Fe3Se4 (Fd-3m), at 5 GPa / SOGGA11 (remark: doubtful) / V/N: 16.8 Å³/atom [experimental value: Fe3Se4 (C2/m) at ambient pressure: volume = 17.70 Å³/atom (diffraction)]
Mg4Zn3CdIn4 (P-43m) / HSE12s / computed VBM–CBM gap: 0.00 eV
Ru2Co2Ni (P2/m) / MACE-MPA-0 (machine-learned potential) / bulk modulus B0: 235 GPa
LuTaO4 (I-4m2) / PBEsol / lowest ω_opt(Γ) (< 0 if imaginary): 30.01 cm-1 / average high-frequency dielectric constant: 4.518 / polarization-averaged long-wavelength refractive index: 2.126 / linear birefringence (e-ray index minus o-ray index): -0.096 [experimental value: LuTaO4 (M'-type fergusonite, P2/a, P2/c): electronic permittivity = 4.18 (ceramic, 300 K, infrared reflectivity fit)]
InGaNAs (R3m, #160) / MACE-MPA-0 (machine-learned potential) / bulk modulus B0: 74 GPa
calcium molybdate (CaMoO₄) (I4₁/amd, #141) / PBEsol / polycrystalline shear modulus in the Voigt-Reuss-Hill approximation: 27.59 GPa / Young's modulus (Voigt–Reuss–Hill average): 74.03 GPa / elastic tensor component C11: 146.6 GPa / elastic tensor component C12: 34.41 GPa / elastic tensor component C13: 46.53 GPa / elastic tensor component C33: 153.5 GPa [experimental value: CaMoO4 (I41/a): Young's modulus = 103 GPa; CaMoO4 (tetragonal, I41/a): shear modulus = 40 GPa (single crystal, 298 K, Hill average of single-crystal constants, adiabatic, ultrasonic pulse)]
InGa3As3Sb (P3m1) / PBEsol / formation energy from the elements: -0.19 eV/atom
Cd₄SnS₅ (I4/mmm, #139), at 0.5 GPa / AM05 / near-Fermi-level density of states (DOS, window half-width ≈ 0.2 eV): 0.113 states/eV per atom
MoPt (Pmma), +3.6% shear strain between [010] and [001] / vdW-DF3-opt2 / computed VBM–CBM gap: 0.00 eV
PbSi₃C₆ (Cm, #8), at 10 GPa / r2SCAN+SOC / near-Fermi-level density of states (DOS, window half-width ≈ 0.2 eV): 0.156 states/eV per atom
lutetium pyrosilicate (Lu₂Si₂O₇) (C2/m, #12), +3% biaxial strain in the (100) plane, other dimensions held / PBEsol / εs: 9.7
TiNb2Ta2N5 (P3m1), on the lattice of TiNb2Mo2N5 / r2SCAN / computed VBM–CBM gap: 0.00 eV
cubic KTO, +3.6% shear strain between [001] and [110] / HLE16 / average high-frequency dielectric constant: 5.534 / polarization-averaged long-wavelength refractive index: 2.352 [experimental value: unstrained KTaO3 (Pm-3m): electronic permittivity = 4.592, refractive index = 2.216 (single crystal)]
Nb8Ag (I4/mmm), +1% biaxial strain in the (001) plane / PET-OMat-S (machine-learned potential) / strain-induced change in total energy: 2.177 meV/atom / ⟨σ∥⟩ (tension positive): 1.882 GPa
LiBaOH (P4/nmm, #129) / LDA / εs: 19.6
GaAl₃N₃P (Amm2, #38) / HSE12s / computed VBM–CBM gap: 0.34 eV
Y₃PBi₂ (P3̄m1, #164) / r2SCAN / a-axis lattice constant: 4.282 angstrom / cell parameter along the c axis: 10.72 angstrom / theoretical density: 6.977 g/cm3 / ⟨dNN⟩: 3.013 angstrom
IrPdCuGa (F4̄3m, #216) / PBEsol / lowest ω_opt(Γ) (< 0 if imaginary): 147.7 cm-1 / dimensionless electron–phonon coupling λel-ph: 0.116 / electronic mean free path ℓ at 300 K: 30.27 nm
lithium indium telluride (LiInTe₂) (P3̄m1, #164), +1.5% uniaxial strain along [11-20] / MS1 / V/N: 27.1 Å³/atom
GaNbO4 (F-43m), +0.75% uniaxial strain along [110] / N12 / lowest ω_opt(Γ) (< 0 if imaginary): 41.05 cm-1 / average high-frequency dielectric constant: 2.360 / polarization-averaged long-wavelength refractive index: 1.536
InGaBP3 (P3m1), -3% uniaxial strain along [0001], other dimensions held / HSE06 / computed VBM–CBM gap: 0.87 eV
ScPdAg (I4mm), on the lattice of ScAuAg / PBEsol / phonon contribution to the basal-plane electrical resistivity at 300 K: 17.34 micro-ohm cm / ρph(300 K) along c: 15.28 micro-ohm cm / dimensionless electron–phonon coupling λel-ph: 0.262 / electronic mean free path ℓ at 300 K: 8.197 nm
TaWMo₂As₄ (Pmm2, #25) / PBEsol (remark: without LO-TO splitting) / highest Γ-point phonon frequency: 288 cm-1
CaGeBr4 (C2/m) / r2SCAN+rVV10 / V/N: 30.6 Å³/atom